First-principles data

## indium monoselenide in Pnnm, No. 58
r2SCAN+rVV10, averaged at 300 K results
mean hole effective mass mh*: 0.38 m₀
lab value: InSe (gamma-rhombohedral, R3m): hole mass = 0.17 m_e (along c, quoted measured value from earlier work)

## NbMoB4 in P6/mmm
DFT-r2SCAN results
total magnetic moment per atom: 0.00 μB/atom